DFT results

Task: estimate the GGA-PBEsol result for tetragonal Mg2PbGeSb4 [No. 82] (remark: without LO-TO splitting).
Answer: ω_max(Γ) 262 cm-1

Task: estimate the GGA-PBEsol result for trigonal LaCuS2 [No. 156] (+2.25% shear, axes [0001] and [1-100]) (remark: without LO-TO splitting).
Answer: ω_max(Γ) 325 cm-1

Q: What does HSE06 hybrid DFT give for tetragonal Sr2Cu [No. 139] (remark: without LO-TO splitting)?
A: The ω_max(Γ) is 108 cm-1.

Q: What does GGA-PBEsol give for monoclinic La3NOS2 [No. 12] (+2.25% shear, axes [100] and [010]) (remark: without LO-TO splitting)?
A: The ω_max(Γ) is 530 cm-1.

Q: What does r2SCAN meta-GGA give for Sc2LiGa3 [P3m1] (remark: without LO-TO splitting)?
A: The ω_max(Γ) is 490 cm-1.

Q: What does r2SCAN meta-GGA give for wurtzite GaP (external pressure of 2 GPa) (remark: without LO-TO splitting)?
A: The ω_max(Γ) is 385 cm-1.
Experiment gives GaP (F-43m) at ambient pressure a highest zone-centre phonon of 366 cm⁻¹ (300 K, infrared reflectivity).

Task: estimate the GGA-PBEsol result for monoclinic V4Ni [No. 12] (lattice fixed to that of V4Rh) (remark: without LO-TO splitting).
Answer: ω_max(Γ) 260 cm-1

Task: estimate the GGA-PBEsol result for cubic Na2AgSn [No. 216] (remark: without LO-TO splitting).
Answer: ω_max(Γ) 194 cm-1

Q: What does r2SCAN meta-GGA give for As2SiO5 [Cmc21] (remark: without LO-TO splitting)?
A: The ω_max(Γ) is 1128 cm-1.

Q: What does GGA-PBEsol give for trigonal Cs2Y2S3Te [No. 156] ((0001) plane strained biaxially by -3%) (remark: without LO-TO splitting)?
A: The ω_max(Γ) is 300 cm-1.

Task: estimate the r2SCAN meta-GGA result for orthorhombic In2Ga3AlAs6 [No. 25] (remark: without LO-TO splitting).
Answer: ω_max(Γ) 364 cm-1

Task: estimate the r2SCAN meta-GGA result for ZrO2 [Pnma] (remark: without LO-TO splitting).
Answer: ω_max(Γ) 689 cm-1
Experiment gives ZrO2 (monoclinic, P21/c) a highest zone-centre phonon of 753 cm⁻¹ (powder, Raman spectroscopy).

Q: What does r2SCAN meta-GGA give for rhombohedral ScNbP2 [No. 166] (lattice fixed to that of ScZrP2) (remark: without LO-TO splitting)?
A: The ω_max(Γ) is 343 cm-1.

Task: estimate the r2SCAN meta-GGA result for cubic Fe3Zn [No. 221] (remark: without LO-TO splitting).
Answer: ω_max(Γ) 297 cm-1

Task: estimate the GGA-PBEsol result for tetragonal CeFeGe3 [No. 107] (external pressure of 7.5 GPa) (remark: without LO-TO splitting).
Answer: ω_max(Γ) 363 cm-1

Q: What does HSE06+D3 give for monoclinic ZrS3 [No. 11] (-2% uniaxial strain parallel to [100]) (remark: without LO-TO splitting)?
A: The ω_max(Γ) is 558 cm-1.
As measured, unstrained ZrS3 (monoclinic ZrS3 type, P21/m) has a highest zone-centre phonon of 527 cm⁻¹ (Raman spectroscopy).

Q: What does HSEsol give for tetragonal Li2LaAlO4 [No. 121] (remark: without LO-TO splitting)?
A: The ω_max(Γ) is 709 cm-1.

Q: What does PET-OMat-S (machine-learned potential) give for tetragonal Nb2CrZn [No. 123] (lattice fixed to that of Nb2MoZn) (remark: without LO-TO splitting)?
A: The ω_max(Γ) is 247 cm-1.

Q: What does GGA-PBEsol give for tetragonal In2PdNi [No. 123] (+2.25% shear, axes [001] and [100]) (remark: without LO-TO splitting)?
A: The ω_max(Γ) is 197 cm-1.

Task: estimate the PBEsol+D3(BJ) result for tetragonal CsRb2KH4 [No. 123] (remark: without LO-TO splitting).
Answer: ω_max(Γ) 693 cm-1

Task: estimate the PET-OMat-S (machine-learned potential) result for trigonal Ga2AlAsSb2 [No. 156] (lattice fixed to that of Ga2AlPSb2) (remark: without LO-TO splitting).
Answer: ω_max(Γ) 331 cm-1

Q: What does DFT-LDA give for trigonal SrNiSeO6 [No. 149] (lattice fixed to that of SrNiTeO6) (remark: without LO-TO splitting)?
A: The ω_max(Γ) is 682 cm-1.

Task: estimate the GGA-PBEsol result for hexagonal TiNiGa [No. 189] ((10-10) plane strained biaxially by +1%) (remark: without LO-TO splitting).
Answer: ω_max(Γ) 269 cm-1

Task: estimate the r2SCAN meta-GGA result for SiO2 [Pnma] (remark: without LO-TO splitting).
Answer: ω_max(Γ) 1021 cm-1
Experiment gives SiO2 (P42/mnm) a highest zone-centre phonon of 966.2 cm⁻¹ (Raman).